compound & symmetry & case & theory & remark & result & experiment \\
\hline
tetragonal InGaAlBSb4 & I-4 & - & r2SCAN & without LO-TO splitting & highest zone-center phonon frequency 500 cm⁻¹ & - \\
rhombohedral ZrSHCl & R3m & -1.2% uniaxial strain along [1-100] & HSE06+D3(BJ) & - & volume 15.9 Å³ per atom & - \\
orthorhombic scandium monosilicide (ScSi) & Pnma & - & PBEsol & - & volume 17.6 Å³ per atom & - \\
tetragonal Pb2VO4 & I4/mmm & - & SevenNet-l3i5 (machine-learned potential) & without LO-TO splitting & highest zone-center phonon frequency 509 cm⁻¹ & - \\
monoclinic Ge2TeS2Se & Cm & - & HSE06+D3(BJ) & - & hole mass (harmonic mean over directions) 1.310 m_e; energy of mixing from Ge2S3Se and Ge2Te3Se in the Cm structure 22.37 meV/atom & - \\
triclinic Li2MgSiSe3S & P1 & on the lattice of Li2MgGeSe3S & PBEsol & - & lowest optical phonon at the zone centre (negative if imaginary) 70.11 cm⁻¹; mean electronic relative permittivity 4.785; long-wavelength refractive index (mean over directions) 2.187 & - \\
rhombohedral SnGe2C5 & R3m & - & WC & doubtful: it includes the strain energy of another functional's geometry & formation energy 1.02 eV per atom & - \\
trigonal magnesium carbonate (MgCO3) & P321 & +1% uniaxial strain along [0001] & PET-MAD-S 1.6 (machine-learned potential) & - & volume 9.5 Å³ per atom & unstrained MgCO3 (R-3c): volume = 9.30 Å³/atom (diffraction) \\
Ca2FeO3 & P-3m1 & - & PBEsol+DMFT & - & calculated band gap 3.42 eV & - \\
rhombohedral SrZn3 & R-3m & - & r2SCAN & - & volume 22.5 Å³ per atom & - \\
cubic indium pyrosilicate (In2Si2O7) & Fd-3m & - & HLE16 & - & mean electronic relative permittivity 3.623; long-wavelength refractive index (mean over directions) 1.903; birefringence (extraordinary less ordinary index) 0.000 & - \\
rhombohedral Sc2NS & R-3m & - & MACE-MPA-0 (machine-learned potential) & - & highest zone-centre vibration of the computed cell 412.7 cm⁻¹ & - \\
triclinic Zn2SnSiSbAs3 & P1 & - & SevenNet-l3i5 (machine-learned potential) & without LO-TO splitting & highest zone-center phonon frequency 319 cm⁻¹ & - \\
orthorhombic SrZn2O3 & Immm & - & MACE-MPA-0+D3(BJ) (machine-learned potential) & - & formation energy -2.04 eV per atom & - \\
orthorhombic VMoSi2 & Pmm2 & - & PBEsol & - & density 6.178 g/cm³; mean distance to the nearest neighbour 2.510 Å; lattice constant a 3.018 Å; lattice constant b 3.775 Å; lattice constant c 4.791 Å; mean distance from the V site to its 12 nearest neighbours 2.698 Å & - \\
3R-silver indium oxide & - & +2.4% uniaxial strain along [1-100], other dimensions held & PBEsol & - & energy relative to the unstrained cell 4.342 meV/atom; uniaxial stress, positive in tension 3.884 GPa & - \\